Computed values

| Formula | Symmetry | System | Functional | Remark | Result | expt. |
|---|---|---|---|---|---|---|
| orthorhombic NiCoFeHf | Pmm2 | - | DFT (PBEsol) | - | formation energy -0.2 eV per atom | - |
| tetradymite-type Sb2SeTe2 | - | - | PBE+D3(BJ) | - | atomic volume 30 Å³/atom | volume 30.32 Å³/atom (302 K, diffraction) |
| tetragonal CuLi2NaO2 | I4mm | -3% biaxial strain in the (001) plane | SevenNet-l3i5 (machine-learned potential) | - | atomic volume 12 Å³/atom | - |
| hexagonal ReW3Se8 | P-6m2 | - | PBE+D3(BJ) | - | atomic volume 20 Å³/atom | - |
| NiFe | P4mm | started as P4mm | optB88-vdW | - | N(E) within ~0.2 eV of E_F 0.779 states/eV per atom; DOS spin polarization near E_F -42.80 %; largest single-site spin moment (m_max) 2.612 μ_B | Fe0.5Ni0.5 (alloy, Fm-3m): ordered moment 2.6 μB (for Fe, neutron diffraction and magnetometry) |
| PbCaRuO4 | I4mm | - | r2SCAN meta-GGA | - | N(E) within ~0.2 eV of E_F 0.460 states/eV per atom | - |
| Zn4Te3S | Cm | - | DFT (PBEsol) | - | effective mass of electrons 0.12 m0 | - |
| tetragonal AuO2 | P4_2/mnm | - | rVV10 | - | lowest ω_opt(Γ) (< 0 if imaginary) -78.86 cm^-1 | - |
| orthorhombic ordered Sc0.8In0.2N | Immm | +1.6% biaxial strain in the (010) plane | PET-OMat-S (machine-learned potential) | - | strain energy 6.561 meV atom⁻¹; avg. in-plane stress (+ = tension) 5.347 GPa | - |
| monoclinic ScYSi2O7 | C2 | +2.4% biaxial strain in the (001) plane | r2SCAN meta-GGA | - | effective mass of electrons 2.08 m0 | - |
| Rb3FeF5 | P4/mbm | - | PBE+U | - | atomic volume 21 Å³/atom | - |
| Cd3ZnSe4 | Pm | at 8 GPa | DFT (PBEsol) | - | calculated band gap 0.8 eV | - |
| tetragonal AgNaB2Se4 | I422 | - | PET-OMAD-S (machine-learned potential) | without LO-TO splitting | highest-frequency Γ mode without LO–TO splitting 676 cm^-1 | - |
| orthorhombic Mo2W | Fmmm | - | SevenNet-l3i5 (machine-learned potential) | without LO-TO splitting | highest-frequency Γ mode without LO–TO splitting 219 cm^-1 | - |
| tetragonal Ni3Co3Fe2 | P4mm | - | DFT (PBE) | - | magnetic moment 1.5 μB/atom | - |
| hexagonal Cu5Ni4Co | P-6m2 | +3% biaxial strain in the (0001) plane | DFT (PBEsol) | - | calculated band gap 0.0 eV | - |
| trigonal InBNP | P3m1 | -0.8% biaxial strain in the (0001) plane | PET-MAD-S 1.6+D3(BJ) (machine-learned potential) | - | atomic volume 14 Å³/atom | - |
| HfZrS2Se2 | - | sheet, -1% biaxial strain in its plane | HSE03 | - | E_vac − E_CBM 5.1 eV | - |
| Ti3C2Si | P63/mmc | +0.8% biaxial strain in the (0001) plane | MACE-MPA-0 (machine-learned potential) | - | strain energy 2.185 meV atom⁻¹; avg. in-plane stress (+ = tension) 3.579 GPa | - |
| V3Ga | Cmmm | - | PET-OMat-S (machine-learned potential) | - | formation energy -0.1 eV per atom | - |
| rhombohedral Sn3MoS8 | R-3m | -2.4% biaxial strain in the (11-20) plane | DFT (PBE) | - | unit-cell edge length a 7.390 Å; c 17.38 Å; density 4.209 g cm⁻³; average nearest-neighbor distance 2.503 Å; shortest Mo nearest-neighbour distance 2.437 Å; longest Mo bond length in the first coordination shell 2.449 Å | - |
| InCu3O2 | Cmme | - | MACE-MPA-0 (machine-learned potential) | - | K_0 68 GPa | - |
| orthorhombic Ga4Na9 | Cmcm | +2% biaxial strain in the (001) plane | MACE-MPA-0 (machine-learned potential) | - | strain energy 2.572 meV atom⁻¹; avg. in-plane stress (+ = tension) 0.729 GPa | - |
| orthorhombic Al3P2As | Imm2 | - | PET-OMAD-S+D3(BJ) (machine-learned potential) | - | lowest ω_opt(Γ) (< 0 if imaginary) 97.02 cm^-1 | - |
| Sr4Ti2CrO10 | I4/mmm | - | PBE+U | - | largest single-site spin moment (m_max) 2.040 μ_B | - |
| 3C-SiC | F-43m | +2% uniaxial strain along [001] | MACE-MPA-0 (machine-learned potential) | without LO-TO splitting | highest-frequency Γ mode without LO–TO splitting 738 cm^-1 | unstrained SiC (3C (zinc blende), F-43m): highest zone-centre phonon 797.5 cm⁻¹ (292 K, FTIR reflectance) |
| trigonal Nb3SnPb2O9 | P-3m1 | +1.6% biaxial strain in the (0001) plane | r2SCAN meta-GGA | - | strain component in the direction normal to (0001) -2.527 % | - |
| orthorhombic W3GeSi5 | Fmm2 | - | DFT (PBEsol) | doubtful: it includes the strain energy of another functional's geometry | formation energy -0.4 eV per atom | - |
| tetragonal ordered Zr1.5Ti1.5InC | P4mm | - | SevenNet-l3i5 (machine-learned potential) | - | K_0 139 GPa | - |
| cotunnite HfO2 | Pnma | - | DFT (PBE) | - | directional harmonic mean hole mass ⟨1/m_h*⟩⁻¹ 1.059 m0 | - |
| tetragonal Cu2PtRh | P4/mmm | on the lattice of RhPtAl2 | MS2 | - | N(E) within ~0.2 eV of E_F 0.990 states/eV per atom; mean magnitude of the group velocity on the Fermi surface 2.983 10⁵ m/s; DOS spin polarization near E_F -35.31 %; largest single-site spin moment (m_max) 0.756 μ_B | - |
| orthorhombic Ti4O7Te | Pmm2 | - | DFT (PBE) | doubtful: it includes the strain energy of another functional's geometry | formation energy -2.7 eV per atom | - |